{"compound": "(100)-oriented ScZr2Ni2 surface", "space_group": "P4/mbm", "system": "3.6 Å film", "method": "HSE06", "vacuum work function [eV]": 3.37}
{"compound": "InGa2B2Sb5", "space_group": "Cm", "system": "neutral Ga vacancy (site 2 of 2), 30-atom cell, from the pure elements", "method": "N12", "remark": "doubtful: it includes the strain energy of another functional's geometry", "E_f [eV]": 1.09}
{"compound": "BiSb7O14", "space_group": "P1", "method": "HSE06", "median optical excitation energy [eV]": 7.669}
{"compound": "Mg2Zn3S4Se", "space_group": "Cm", "system": "point defect V_{S}^0 (site 4 of 4), 30-atom cell, from the pure elements", "method": "LDA", "remark": "doubtful: it includes the strain energy of another functional's geometry", "E_f [eV]": 4.42}
{"compound": "Ga3AlPAs3", "space_group": "Pmm2", "system": "point defect Sn_{Ga} (next to 3 As and 1 P), 1 in 12", "method": "PBEsol+D3(BJ)", "remark": "doubtful: it includes the strain energy of another functional's geometry", "substitution energy E_sub [eV]": 1.51}
{"compound": "rock-salt PbSe", "system": "point defect Pd_{Pb}, 1 in 16", "method": "PBEsol", "remark": "doubtful: the moment doesn't fit the electron count, so bands are partly filled on this k-mesh", "total spin moment per cell [Bohr magnetons]": 0.508, "largest local magnetic moment (spin contribution) [Bohr magnetons]": 0.169}
{"compound": "Sc6Rh5Ge", "space_group": "Immm", "system": "neutral Rh vacancy (site 3 of 3), 24-atom cell", "method": "r²SCAN", "average outward displacement of the defect's nearest neighbors [angstrom]": -0.030, "greatest distance moved by any host atom [angstrom]": 0.064}
{"compound": "Fe5Co2Pd2Ni", "space_group": "P4/mmm", "system": "point defect Mn_{Fe} (next to 4 Co, 4 Fe and 4 Pd), 20% Mn", "method": "r²SCAN", "remark": "doubtful: the k-mesh, or the interpolation on it, may be too coarse", "total spin moment per cell [Bohr magnetons]": 20.72}
{"compound": "Ga3Al4P6As", "space_group": "Cm", "system": "In substituting for Ga (site 1 of 3), 1 in 9", "method": "LDA", "remark": "doubtful: it includes the strain energy of another functional's geometry", "substitution energy E_sub [eV]": 0.44}
{"compound": "CoCl3", "space_group": "R-3", "system": "two-dimensional crystal, 3 layers", "method": "LDA", "hole conductivity effective mass (directional harmonic mean) [m_e]": 2.653}
{"compound": "FeCo3Ni3", "space_group": "P63/m", "method": "MACE-MPA-0 (machine-learned potential)", "elastic tensor component C44 [GPa]": 74.00, "Poisson's ratio (Hill)": 0.299, "longitudinal sound velocity v_l (polycrystalline) [km/s]": 6.052, "v_t (polycrystal) [km/s]": 3.240, "elastic-constant Debye temperature T_D [K]": 483.2}
{"compound": "wolframite-type MgMoO4", "system": "point defect Zn_{Mo}, 1 in 4", "experimental value": "MgMoO4 (C2/m): optical gap = 4.97 eV (the energy at which the edge's Urbach tails converge, from 100 to 500 K, by optical absorption, on a single crystal)", "method": "PBEsol", "theoretical largest energy gap near the Fermi level [eV]": 1.880, "theoretical occupied-unoccupied gap [eV]": 0.216}
{"compound": "La6RuPt2Pd", "space_group": "R3", "method": "TM", "average DOS within approximately ±0.4 eV of the Fermi level [states/eV per atom]": 0.845}
{"compound": "NaFeH3", "space_group": "P63/mmc", "method": "TASK", "total magnetic moment per atom [μ_B/atom]": 0.45}
{"compound": "Hf6Ti6AlIn3", "space_group": "Fmm2", "method": "r²SCAN", "average DOS within approximately ±0.4 eV of the Fermi level [states/eV per atom]": 0.875, "mixing energy relative to Hf3Ti3Al2 and Hf3Ti3In2 in the Pmm2 structure [meV atom⁻¹]": 2.662}
{"compound": "Cs2Se", "space_group": "Fdd2", "experimental value": "Cs2Se (phase not stated): density = 4.39 g/cm³ (pycnometric)", "method": "PBEsol", "a-axis lattice constant [angstrom]": 10.56, "length of lattice vector b [angstrom]": 19.25, "lattice parameter c [angstrom]": 5.429, "calculated density [g/cc]": 4.151, "mean NN distance [angstrom]": 3.463, "shortest interatomic contact [angstrom]": 3.463}